Calculated properties

Zn7S4Se3 in R3m by PET-OMAD-S+D3(BJ) (machine-learned potential) -> enthalpy of formation -0.7 eV/atom
Fe3Co6GeSi2 in P-3m1 by AM05 -> DOS near E_F (about ±0.4 eV) 0.815 states/eV per atom, degree of spin polarisation around E_F -48.59 %, maximum local spin moment 2.703 μ_B
KFeSe2 in C2/c, +2% equibiaxial strain in (001), other strain components zero by PBEsol -> maximum local spin moment 2.670 μ_B, ΔE vs. the undeformed cell 2.654 meV/atom, average in-plane stress (tensile positive) 0.777 GPa [experiment: unstrained KFeSe2 (C2/c): ordered moment 3 μB (for Fe, moment perpendicular to chain)]
MgZnSe2 in R3m by PET-OMAD-S (machine-learned potential) -> G_H 18.88 GPa, modulus of elasticity (Hill average) 50.59 GPa, C11 82.54 GPa, C12 39.11 GPa, C13 34.53 GPa, C33 92.44 GPa
Cs2Au2I3Cl3 in Fmm2 by PET-OMAD-S+D3(BJ) (machine-learned potential) (remark: without LO-TO splitting) -> highest-frequency Γ mode without LO–TO splitting 334 cm⁻¹
wurtzite GaSb in P6_3mc by PBE0 -> theoretical bandgap energy 1.0 eV [experiment: GaSb (P63mc): band gap 0.84 eV (nanostructure, monochromated valence EELS onset)]
TiNb7N8 in P2/m by PBEsol -> mean distance d_avg of the 6 nearest atoms from the Ti site 2.120 Å
Ti2N2FBr, sheet by PBEsol -> lattice constant a 3.166 Å, unit cell dimension b 3.925 Å, average nearest-neighbor distance ⟨d_NN⟩ 2.092 Å, thickness t measured between outermost atomic centres 4.866 Å, shortest N–neighbor distance in the first coordination shell 1.982 Å, distance from nitrogen to the furthest atom in its first coordination sphere 2.008 Å
Ni5Ge3 in C2/c by PBEsol -> DOS near E_F (about ±0.4 eV) 0.526 states/eV per atom
Lu2MnAg5B2 in P4/mbm by PBE -> enthalpy of formation 0.2 eV/atom
TiCo6Si2Ge4 in P-6m2 by LDA -> DOS near E_F (about ±0.4 eV) 0.722 states/eV per atom
MgZr2O5 in Cmcm, at 5 GPa by PET-MAD-S 1.6 (machine-learned potential) -> volume 13 Å^3/atom
ZrTiSi2 in Pmmn by PBEsol -> DOS near E_F (about ±0.2 eV) 0.413 states/eV per atom
TiNbC2 in P4/mmm by PBE -> volume 11 Å^3/atom
ZnS in P6_3/mmc by PBE -> volume 17 Å^3/atom [experiment: ZnS (P63mc): volume 19.81 Å³/atom (diffraction)]
SnPTe3 in C2/m by rev-vdW-DF2 -> enthalpy of formation 0.0 eV/atom
Sc4Ti3O12 in R-3 by SevenNet-l3i5 (machine-learned potential) -> C44 105.8 GPa
CuGaSe2 in P4/mmm, under uniaxial strain of -1.5% in the [001] direction by PBEsol -> DOS near E_F (about ±0.2 eV) 0.392 states/eV per atom, ⟨v_F⟩ 7.664 10⁵ m/s, ΔE vs. the undeformed cell 2.998 meV/atom
W2S3Se in P3m1 by rev-vdW-DF2 -> volume 19 Å^3/atom
Ga2Al3As3Sb2 in R3m, +3% biaxial strain in the (11-20) plane by PBEsol -> ΔE vs. the undeformed cell 16.59 meV/atom, average in-plane stress (tensile positive) 3.510 GPa
InGaAl2N4 in Pm, (001) in-plane biaxial strain of +1% by PBE -> volume 12 Å^3/atom
Mo3Ir3Ge2Si in P-6 by PET-OMat-S (machine-learned potential) -> volume 15 Å^3/atom
SnO, sheet, uniaxial strain of +1.5% parallel to the shortest primitive vector by PBEsol -> electron affinity (EA) 2.6 eV
La2ScAlO6 in R-3, on the lattice of Y2ScAlO6 by PBEsol (remark: without LO-TO splitting) -> highest-frequency Γ mode without LO–TO splitting 785 cm⁻¹
Na5LiS6 in Amm2 by r2SCAN (remark: doubtful: it includes the strain energy of another functional's geometry) -> enthalpy of formation -1.0 eV/atom
AlSb in F-43m by PBE -> volume 30 Å^3/atom [experiment: volume 28.86 Å³/atom (diffraction)]
NbSi5C3Ge3 in P3m1 by PBEsol -> DOS near E_F (about ±0.4 eV) 0.306 states/eV per atom
Li2SbPO6 in R-3 by PBEsol -> bulk modulus B_0 179 GPa
BaSrRu2O6 in Imm2, (001) in-plane biaxial strain of +2.4% by PBE -> theoretical bandgap energy 0.0 eV
HfSiO4 in Cmmm by GW (G0W0 from PBEsol) -> theoretical bandgap energy 3.7 eV [experiment: HfSiO4 (amorphous): band gap 6.0 eV]
kagome FeGe, spin-polarized, FM by PBEsol -> DOS near E_F (about ±0.4 eV) 0.843 states/eV per atom, degree of spin polarisation around E_F -48.60 %, maximum local spin moment 1.420 μ_B [experiment: FeGe (B35-type hexagonal kagome (CoSn type), P6/mmm): ordered moment 1.5 μB (single crystal, for Fe, neutron scattering)]
WSSe, sheet by r2SCAN (remark: doubtful) -> ionization potential (IP) 6.0 eV